DFT results

At the HSE06 level, the (100) surface of Cd2OSe in Pnma (6.0 Å film) shows a calculated band-gap energy of 1.34 eV.
At the HSE06 level, the B19 WIr (110) surface (5.9 Å slab) shows a near-Fermi-level density of states (DOS, window half-width ≈ 0.2 eV) of 0.521 states/eV per atom.
According to PBEsol, Mo2P3As in Cm, no. 8 has a near-Fermi-level density of states (DOS, window half-width ≈ 0.2 eV) of 0.167 states/eV per atom.
At the r²SCAN+rVV10 level, a neutral missing Zn atom (site 2 of 3) in SrMg2Zn9 in C2/m, no. 12 (supercell size: 36 atoms) shows a near-Fermi-level density of states (DOS, window half-width ≈ 0.4 eV) of 0.281 states/eV per atom.
According to vdW-DF3-opt2, Si2GeSn in Pmm2, no. 25 has a near-Fermi-level density of states (DOS, window half-width ≈ 0.4 eV) of 0.129 states/eV per atom.
According to rVV10, neutral Hf on the Zr site (site 2 of 2) in HfZr2TaSe8 in P2/m, no. 10 (24-site supercell, all Δμ = 0 relative to the elemental phases) has an energy of formation of 0.11 eV.
According to PBEsol, Pt7Ag6 in R-3m (remark: doubtful) has a near-Fermi-level density of states (DOS, window half-width ≈ 0.4 eV) of 0.481 states/eV per atom.
At the r²SCAN+rVV10 level, SnO in Pca21, no. 29 shows a unit-cell parameter a of 5.343 Å, a unit-cell parameter b of 5.618 Å and a c lattice constant of 5.069 Å.
According to MS1, As incorporated on the Sb sublattice (site 5 of 5) in Ga5AlPSb5 in P1, no. 1 (1 of 10 replaced) (remark: doubtful: it includes the strain energy of another functional's geometry) has an energy of substitution of -0.60 eV.
According to r²SCAN+rVV10, Zr2Ga in I4/mcm, no. 140 has a cell volume per atom of 20.2 A^3/atom. As measured, Zr2Ga (I4/mcm) has a volume of 20.39 Å³/atom (diffraction).
At the SOGGA level, the (110) surface of TaW2Mo in Fm-3m (6.7 Å film) shows a near-Fermi-level density of states (DOS, window half-width ≈ 0.2 eV) of 1.077 states/eV per atom.
At the optPBE-vdW level, a two-dimensional crystal of 4H-AgI in P63mc, no. 186 (1-layer) shows a VBM depth below vacuum of 5.85 eV.